1. LiMg2AlV4O8 (C222): r2SCAN+U formation energy -2.57 eV per atom
2. Ba8ZrTi7O24 (I4mm), (100) slab: r²SCAN semilocal electron affinity 2.58 eV, semilocal ionisation energy 4.83 eV
3. Ba4Zn4Ge19 (R3c), (21-31) slab: r²SCAN (remark: may be polar) surface energy 0.81 J/m²
4. TaIrAu (Pnma), (100) slab: r²SCAN work function 4.84 eV
5. ZnBe2F6 (C2/c): HSE volume 11.8 Å³ per atom
6. hexagonal vanadium diboride: r²SCAN magnetic moment 0.00 μB per atom
7. Na3ScCl6 (P-31c), no spin: r2SCAN+rVV10 density 2.24 g/cm³, cohesive energy 3.83 eV/atom
8. β-lutetium pyrosilicate: r2SCAN+rVV10 density 6.25 g/cm³, energy above competing phases -20 meV/atom, cohesive energy 7.02 eV/atom; vs lab value: density = 6.1 g/cm³ (type C (monoclinic), powder, X-ray density)
9. BaPd2Bi2 (P2_1/m), slab: large: r²SCAN (remark: +0.84 eV on another face) adsorption energy of H less that of CO by r2SCAN 1.07 eV
10. Ir2Sn4GeSi (P2_1): LDA shear modulus 45 GPa, Young's modulus 118 GPa
11. RbKHf4Sb4ON (P2/m): r²SCAN bulk modulus 57 GPa
12. La2Y8HgN10 (I4/mmm): r²SCAN magnetic moment 0.00 μB per atom
13. Sc2AlN (P63/mmc): r²SCAN volume 16.1 Å³ per atom
14. ilmenite-type potassium metaantimonate: rev-vdW-DF2 volume 15.6 Å³ per atom; vs lab value: volume = 15.11 Å³/atom (diffraction)
15. Ta4Mo3C8 (I4/mmm): r²SCAN formation energy -0.13 eV per atom
16. SrZr2CN2 (P-3m1): r²SCAN formation energy -1.36 eV per atom